MgGeO3 (C2/m), +3% biaxial strain in the (001) plane, other dimensions held
functional: HSE06@PBE
calculated band gap E$_g$: 4.10 eV
experiment: unstrained MgGeO3 (Pbca): optical gap = 5.68 eV (polycrystal, 295 K, diffuse reflectance)

rutile GeO2 (P42/mnm)
functional: PBEsol
crystallographic density D$_x$: 6.143 g/cm3
nearest-neighbor distance averaged over all atoms: 1.885 Å
lattice parameter along the a axis: 4.426 Å
c: 2.887 Å
minimum Ge–neighbor distance d$_{min}$: 1.885 Å
experiment: density = 6.24 g/cm³ (tetragonal), a = 4.397, c = 2.862 Å (rutile type)

ZrTe2O8, sheet, on the lattice of ZrMo2O8
functional: revPBE
E$_{vac}$ − E$_{VBM}$: 8.85 eV

Mg$_6$S$_5$Se (P3m1)
functional: PBEsol
calculated direct band gap: 2.779 eV

AlB$_3$N$_3$As (P3m1)
functional: LDA
mean density of states in a window of roughly ±0.2 eV centred on E$_F$: 0.108 states/eV per atom

Pr$_4$CoGa$_{12}$ (Im-3m)
functional: PBE
mean atomic volume: 20.1 Å3/atom

PbSn (Pm-3m)
functional: PBEsol
mean atomic volume: 28.0 Å3/atom

Sc$_2$AlN$_3$ (I-4m2)
functional: MACE-MPA-0 (machine-learned potential)
remark: doubtful: it relaxed to a cell whose proportions differ from the given one's by over 8%
B$_0$: 156 GPa

CoInNi (P3m1)
functional: MACE-MPA-0 (machine-learned potential)
modulus of rigidity (Hill average): 33.23 GPa
aggregate Young's modulus Y (VRH): 90.69 GPa
stiffness matrix element C11: 144.4 GPa
stiffness matrix element C12: 87.13 GPa
stiffness matrix element C13: 85.65 GPa
stiffness matrix element C33: 214.7 GPa

W$_3$Mn$_3$Pt$_2$ (P-6m2), ε$_{biax}$ = +3% in the (11-20) plane
functional: PET-OMat-S (machine-learned potential)
strain energy per atom: 22.51 meV/atom
mean in-plane stress (negative in compression): 5.520 GPa

Pb$_2$SnCd$_2$Te$_5$ (R3m)
functional: PET-MAD-S 1.6 (machine-learned potential)
B$_0$: 42 GPa

wurtzite cadmium(II) sulfide
functional: PBEsol
crystallographic density D$_x$: 4.832 g/cm3
nearest-neighbor distance averaged over all atoms: 2.525 Å
lattice parameter along the a axis: 4.130 Å
c: 6.722 Å
average S-site bond length (4 nearest neighbors): 2.526 Å
experiment: density = 4.82 g/cm³ (300 K), a = 4.135, c = 6.749 Å (wurtzite, 298 K)

CuSn$_2$ZnO$_4$ (P4mm), P = 0.5 GPa
functional: r2SCAN+D3(BJ)
mean density of states in a window of roughly ±0.2 eV centred on E$_F$: 0.206 states/eV per atom

CaHoV$_2$O$_6$ (Pc)
functional: PBE+U
lattice parameter along the a axis: 5.344 Å
unit cell dimension b: 5.582 Å
c: 9.262 Å
angle β between the conventional lattice vectors a and c: 124.4 deg

Nb$_3$NiZn (I4mm), uniaxial strain ∥ [100]: +1.6%, transverse dimensions constant
functional: PBE
mean density of states in a window of roughly ±0.2 eV centred on E$_F$: 0.703 states/eV per atom
strain energy per atom: 2.222 meV/atom
σ$_{uniaxial}$ (tensile > 0): 3.415 GPa

Sn$_2$AsF (Pmn2$_1$)
functional: rev-vdW-DF2
calculated band gap E$_g$: 0.33 eV

HfWN$_2$ (P-6m2), ε$_{biax}$ = +1.5% in the (0001) plane
functional: optB88-vdW
calculated band gap E$_g$: 0.00 eV

MoMnN (P2/c)
functional: PBE
mean atomic volume: 11.0 Å3/atom

NbZr3O8 (R-3m)
functional: PBEsol
calculated band gap E$_g$: 0.00 eV

Al$_2$PAs (P-4m2)
functional: PBEsol
min. optical phonon freq. at Γ (imag. as negative): 113.9 cm^-1

Ta3Mo2VC6 (Pm), -4.5% biaxial strain in the (100) plane, other dimensions held
functional: SevenNet-0 (machine-learned potential)
strain energy per atom: 99.17 meV/atom
mean in-plane stress (negative in compression): -37.30 GPa

CsInMoWO8 (P3m1)
functional: RPBE
ΔE$_f$: -1.99 eV/atom

In6AsSb5 (P-4m2)
functional: PET-OMat-S (machine-learned potential)
mean atomic volume: 35.3 Å3/atom

CuScF$_2$Br$_2$ (P4mm)
functional: PBE+D3(BJ)
ΔE$_f$: -2.12 eV/atom